How well do first-principles methods describe AuCl2 (P-1)?

### Volume
| source | value | notes |
|---|---|---|
| rev-vdW-DF2 | 25.26 Å³/atom | calculated |
| r2SCAN+rVV10 | 24.7 Å³/atom | calculated |
| r2SCAN+D4 | 25.38 Å³/atom | calculated |
| measured | 25.38 Å³/atom | diffraction |